Calculated properties

When orthorhombic CrO4Os (space group Pnc2, No. 30) is calculated with r2SCAN meta-GGA, the formation energy is -1.66 eV per atom.
We ran r2SCAN meta-GGA on the (0001) surface of ErNi4B (space group P6/mmm) (no spin) and found that its surface energy is 2.10 J/m².
Experimentally, B2Fe5Si (I4/mcm) has a band gap of 0 eV (metallic, no gap). When tetragonal B2Fe5Si (space group I4/mcm, No. 140) (u: 7.1, double counting: fixed, bands: r2scan, kelvin: 600) is calculated with r²SCAN+DMFT at 600 K with U = 7.1 eV and a fixed double counting, paramagnetic, the paramagnet's gap by DMFT is 0.0 eV, the paramagnet's largest lasting local moment along one axis by DMFT is 0.79 μB and the largest instantaneous local moment along one axis by DMFT is 1.88 μB.
Measurements on BCo4Gd (P6/mmm) find a saturation moment per atom of 0.533 μB. When hexagonal BCo4Gd (space group P6/mmm, No. 191) is calculated with r2SCAN meta-GGA, the largest atomic moment is 7.23 μB, the magnetisation is 0.40 T, the size of the spin polarisation at Fermi level is 32 % and the lead of parallel spins over the best other order is -49 meV per magnetic atom.
When rhombohedral HgLu6O12Sn (space group R3, No. 146) is calculated with HSE06 hybrid DFT, the density is 9.59 g/cm³.
We ran the RPA on the bulk modulus (on r²SCAN's orbitals) on tetragonal CaCuFSe (space group P4/nmm, No. 129) and found that its bulk modulus by the RPA is 75 GPa.
We ran r²SCAN+rVV10 on orthorhombic Te5Zr2 (space group Pmma, No. 51) and found that its net magnetic moment is 0.00 μB per atom.
When Ga2Se (space group P-3) is calculated with r²SCAN+rVV10, the volume is 22.9 Å³ per atom.
When monoclinic Mo2O6Sr (space group P21/c, No. 14) is calculated with r2SCAN meta-GGA, the net magnetic moment is 0.00 μB per atom.
We ran r²SCAN+rVV10 on CoSiTe4 (space group P21) and found that its formation energy is -0.09 eV per atom.
We ran r2SCAN meta-GGA on Al2Si (space group Cmcm) and found that its formation energy is 0.04 eV per atom.
When Mg2Al4ZrTiN8 (space group P1) is calculated with r2SCAN meta-GGA, the shear modulus is 83 GPa and the Young's modulus is 214 GPa.
We ran r2SCAN meta-GGA on CsSrYAs2 (space group Cmc21) (no spin) and found that its volume is 33.9 Å³ per atom.
When orthorhombic GaLaMgTe4 (space group Pnma, No. 62) is calculated with DD-r²SCANH with spin-orbit coupling, the calculated band gap is 1.70 eV.
When YBiCo2Se5 (space group Cm) is calculated with r²SCAN+rVV10, the volume is 25.9 Å³ per atom.
When FeNbTe2 (space group Pmna) is calculated with r2SCAN meta-GGA (remark: the magnetic order is undecided), the net magnetic moment is 0.00 μB per atom.
When Fe7Al8 (space group Cmmm) is calculated with r2SCAN meta-GGA, the density is 5.12 g/cm³, the energy above competing phases is 59 meV/atom, the cohesive energy is 4.28 eV/atom and the states at Fermi level is 0.54 per eV per atom.
When Fe2OsAl (space group Imma) is calculated with r²SCAN with spin-orbit coupling, self-consistent, the self-consistent anisotropy constant K in r2SCAN is 1.34 MJ/m³ and the self-consistent anisotropy energy per magnetic atom in r2SCAN is 0.217 meV.
When tetragonal CCoMg (space group P4/nmm, No. 129) is calculated with r2SCAN meta-GGA, the density is 4.31 g/cm³, the energy above competing phases is 282 meV/atom, the cohesive energy is 4.40 eV/atom and the states at Fermi level is 0.28 per eV per atom.
We ran r2SCAN meta-GGA on Zr6Ni18CuAl14 (space group Pm-3) and found that its net magnetic moment is 0.00 μB per atom.
We ran r²SCAN+rVV10 fit to orders, Monte Carlo on orthorhombic CrIS (space group Pmmn, No. 59) and found that its Curie temperature by the fit to orders is 193 K.
When orthorhombic CoGe2Ni2 (space group Pmma, No. 51) is calculated with r2SCAN meta-GGA, the formation energy is -0.19 eV per atom.
We ran HSE06 hybrid DFT on Sc3In3N2O2F20 (space group P-1) and found that its calculated least direct gap is 4.65 eV.
We ran r²SCAN+rVV10 on monoclinic BiCl5Sn (space group P21/c, No. 14) and found that its formation energy is -1.22 eV per atom.
We ran r2SCAN meta-GGA on Na2CoFeO6 (space group C2/m) and found that its volume is 9.8 Å³ per atom.
When tetragonal Al2NTi6 (space group I4/mmm, No. 139) is calculated with PBEsol+DMFT at 600 K with a fixed double counting, paramagnetic, the paramagnet's gap by DMFT is 0.0 eV, the mass enhancement by DMFT is 1.30, the electronic heat capacity coefficient γ by DMFT, per formula unit is 32.9 mJ/(mol K²), the largest instantaneous local moment along one axis by DMFT is 1.64 μB and the paramagnet's largest lasting local moment along one axis by DMFT is 0.20 μB.
We ran r2SCAN meta-GGA on Y3Fe4B4H2 (space group I4/mmm) and found that its calculated band gap is 0.00 eV.
When orthorhombic Fe8Ge2Si9 (space group Cmmm, No. 65) is calculated with r2SCAN meta-GGA, the density is 6.22 g/cm³, the energy above competing phases is 107 meV/atom, the cohesive energy is 4.73 eV/atom and the states at Fermi level is 0.21 per eV per atom.
We ran r²SCAN+rVV10 on orthorhombic Se2SnZn (space group Pmn21, No. 31) and found that its density is 5.66 g/cm³, its energy above competing phases is 26 meV/atom and its cohesive energy is 3.27 eV/atom.
We ran LDA against the same structure relaxed again on β-B2O3 (space group Cmc21, No. 36) (compare: structure) and found that its energy in LDA above the lower structure in its try's report is -63 meV per atom.
We ran r²SCAN+U+rVV10 on monoclinic Fe4I6S (space group C2, No. 5) and found that its calculated least direct gap is 2.39 eV.
We ran r²SCAN+rVV10 on orthorhombic In2Se4W (space group Pnma, No. 62) (no spin) and found that its calculated band gap is 1.47 eV.